Simulation summary

In the lab, unstrained ZrSi2 (Cmcm) shows a volume of 16.79 Å³/atom (diffraction). According to SevenNet-l3i5 (machine-learned potential), C49 ZrSi₂ (+0.5% isotropic strain within the (001) plane) has an average volume per atom of 17.0 Å3/atom.
At the LAK level, TaTiSiGe (Pm, monoclinic) shows an average volume per atom of 15.9 Å3/atom.